Calculated properties

* ilmenite-type MgGeO3, under 3 GPa: PBE0@PBE calculated direct band gap 6.735 eV [experimental value: MgGeO3 (Pbca) at ambient pressure: optical gap = 5.68 eV (polycrystal, 295 K, diffuse reflectance)]
* Ge2SiN4 (P21/m): PBE0@PBE calculated direct band gap 4.800 eV
* rock salt CaTe (Fm-3m, No. 225): HSE06 hybrid DFT calculated direct band gap 3.585 eV
* K2Ag2GeSe4 (Fddd, No. 70): DFT (PBEsol) calculated direct band gap 1.053 eV
* HfGeSi2O8 (Pmmm), at 5 GPa: HSE06@PBE calculated direct band gap 3.726 eV
* Ga2SeS, ultrathin sheet: r²SCAN+rVV10 calculated direct band gap 2.873 eV
* CdAl4O7 (C2/c), +2.4% uniaxial strain along [100]: AM05 calculated direct band gap 3.126 eV
* PbSiO3 (Pm-3m): WC calculated direct band gap 3.155 eV
* half-Heusler LiMgP (F-43m, No. 216), uniaxial strain ∥ [110]: +1%, transverse dimensions constant: DFT (PBEsol) calculated direct band gap 2.358 eV
* Li8ZrO6 (R-3): HSE06@PBE calculated direct band gap 7.251 eV
* Pb2CdBr6 (P3m1): DFT-LDA calculated direct band gap 2.064 eV
* In2SbCl (Pmn2_1, No. 31), uniaxial strain ε = -1% along [010]: PBE+D3(BJ) calculated direct band gap 0.584 eV
* ZrI4 (P-43m): DFT-LDA calculated direct band gap 2.631 eV
* InGa2Al3N6 (Cm, No. 8): HSE06@PBE calculated direct band gap 3.133 eV
* AlVO4 (I4_1/a, No. 88): r2SCAN meta-GGA calculated direct band gap 2.354 eV
* antifluorite Li2Te, uniaxial strain ε = -4.5% along [001]: DFT (PBE) calculated direct band gap 3.117 eV
* anhydrite (CaSO4) (Cmcm), -0.8% uniaxial strain along [100]: HSE06@PBE calculated direct band gap 8.664 eV
* MoSeTe (P63mc), +1% biaxial strain in the (0001) plane: GW (G₀W₀@PBE) calculated direct band gap 1.543 eV
* Cs2Ge2Br3I3 (Cm, No. 8), (001) in-plane biaxial strain of -2.4%: DFT (PBEsol) calculated direct band gap 0.303 eV
* SrAl2HfO6 (P4/mmm): DFT (PBE) calculated direct band gap 2.867 eV
* Ti8O13 (R-3): HSEsol calculated direct band gap 0.632 eV
* rock-salt YN (Fm-3m), -1.6% uniaxial strain along [110]: r2SCAN meta-GGA calculated direct band gap 0.911 eV [experimental value: unstrained YN (Fm-3m): smallest direct gap = 1.45 eV (powder, optical absorption edge)]
* W2MoO9 (Cmmm, No. 65), (001) in-plane biaxial strain of -4.5%: HSE06@PBE calculated direct band gap 2.806 eV
* LiBaBi (P-62m, No. 189), uniaxial strain ∥ [0001]: +2%, transverse dimensions constant: PBE+D3 calculated direct band gap 0.532 eV